When Sn₄PbTe₅ (I4/m, #87) is calculated with PET-OMAD-S (machine-learned potential), the formation energy from the elements is -0.31 eV per atom.
When ZnAsP (C2, #5) (using the HgAsP cell parameters) is calculated with HSE, the calculated energy band gap is 0.00 eV.
We ran LDA on RbCuMnTe2 (I-4m2) and found that its maximum spin magnetic moment on a single atom is 4.194 Bohr magnetons.
When C₆H₂B₂Cl₂Se₄ (P1̄, #2) ((001)-plane biaxial strain: -3%, cell clamped out of plane) is calculated with HSE06+D3(BJ), the calculated energy band gap is 3.77 eV.
We ran HSEsol on MgLi₂SiSe₄ (I4̄2m, #121) and found that its calculated energy band gap is 3.23 eV.
When Ni9AuSb2 (P4/mmm) is calculated with SevenNet-l3i5 (machine-learned potential), the formation energy from the elements is -0.08 eV per atom.
We ran EAM (force field) on FeNi₆ (R3̄m, #166) and found that its lowest optical phonon frequency at Γ (imaginary shown as negative) is 59.38 cm-1.
When ordered Zr₀.₆Ti₀.₄Se₂ (C2/m, #12) is calculated with HSE06+D3(BJ), the calculated energy band gap is 0.57 eV.
We ran HSE on La₃Pt₃InGaSn (Pm, #6) (-1.5% isotropic strain within the (100) plane) and found that its calculated energy band gap is 0.00 eV.
We ran HISS on La₂PtNi₃ (R3̄m, #166) and found that its density of electronic states g(E) within roughly 0.2 eV on either side of the Fermi level is 0.365 states/eV per atom, its Hill shear modulus is 33.36 GPa, its E_VRH is 91.54 GPa, its C11 is 170.3 GPa, its C12 is 95.59 GPa and its C13 is 94.94 GPa.
We ran HSE on AgBC4N4 (P-43m) (at 3 GPa) and found that its conduction-band effective mass is 2.52 m0.
When NbMnFe (Imma, #74) (uniaxial strain ∥ [100]: +2%) is calculated with PET-OMat-S (machine-learned potential), the energy relative to the unstrained structure is 1.973 meV/atom and the longitudinal stress in uniaxial tension (+) or compression (−) is 2.306 GPa.
When SbGaO₃ (Pm3̄m, #221) is calculated with HSE, the calculated lowest direct band-gap energy E_dir is 2.011 eV.
When MgSbTe₂Cl (C2/m, #12) is calculated with PET-OMAD-S (machine-learned potential), the bulk elastic modulus is 22 GPa.
When PdNi2SnIn6 (Pm) is calculated with r²SCAN, the mass per unit volume is 8.105 g/cm^3, the average distance from each atom to its closest neighbor is 2.638 Å, the length of lattice vector a is 6.462 Å, the cell parameter along the b axis is 4.000 Å, the c-axis lattice parameter is 8.260 Å and the angle between the a and c axes of the conventional cell is 98.23 degrees.
When La5P4As (Immm) is calculated with HSE (remark: doubtful: the gap is so narrow that the bands may be crossed or inverted), the calculated lowest direct band-gap energy E_dir is 0.489 eV.
We ran r²SCAN on LaHfPO₆ (P312, #149) (using the LaHfSbO₆ cell parameters) and found that its conduction-band effective mass is 0.60 m0.
As measured, GaP0.5As0.5 (alloy, F-43m) has a band gap of 2.0 eV (300 K). We ran SCAN+rVV10 on ordered GaP₀.₅As₀.₅ (R3̄m, #166) and found that its calculated energy band gap is 0.62 eV.
When CsRbH₂Cl₄ (I422, #97) (at 1.5 GPa) is calculated with GGA-PBEsol, the conduction-band effective mass is 0.42 m0.
We ran HSE on K₂CuC₂O₆ (Fdd2, #43) and found that its calculated energy band gap is 3.84 eV.
When ZnCu2SiTe3S (Pc) is calculated with TASK, the photon energy at which the absorption coefficient reaches 10 μm⁻¹ is 2.602 eV, the 589 nm reflectivity is 26.73 %, the refractive index n (λ = 589 nm) is 3.126, the extinction coefficient κ (λ = 589 nm) is 0.209, the refractive index n (λ = 193 nm) is 2.168 and the extinction coefficient κ (λ = 193 nm) is 2.091.
We ran HSE on Cr₇Sn (Pm3̄, #200) and found that its calculated energy band gap is 0.00 eV.
When Ti3Rh2Cu2Al (Pmm2) (+1.6% biaxial strain in the (001) plane) is calculated with r²SCAN, the density of electronic states g(E) within roughly 0.2 eV on either side of the Fermi level is 0.847 states/eV per atom, the energy relative to the unstrained structure is 1.743 meV/atom and the mean biaxial stress (tension positive) is 1.381 GPa.
We ran sX-LDA on BaSrLaTaO₆ (Cm, #8) (uniaxial strain ∥ [001]: +3%) and found that its calculated energy band gap is 4.78 eV.